Simulation summary

2H-SiC (P63mc, #186) by HSE06 → calculated bandgap energy 3.17 eV; vs measured: band gap = 3.2 eV (2H)
BeIn2SiN4 (I-4, #82) by HSE06 → calculated bandgap energy 2.93 eV
Ba2BiFeS5 (Pnma, #62) by r²SCANh → calculated bandgap energy 2.18 eV; vs measured: band gap = 1.28 eV (orthorhombic Pnma, powder, UV-vis-NIR absorption)
Bi2OF4 (C2/c, #15) by HSE06 → calculated bandgap energy 5.69 eV
CdBeTe2 (Pna21, #33) by HSE06 → calculated bandgap energy 2.73 eV
K2PtC2 (P-3m1, #164) by r²SCAN+rVV10 → calculated bandgap energy 1.05 eV
InSn2I5 (I4/mcm, #140) by HSE06 → calculated bandgap energy 1.83 eV
PbGa4O7 (C2/c, #15) by HSE06 → calculated bandgap energy 4.23 eV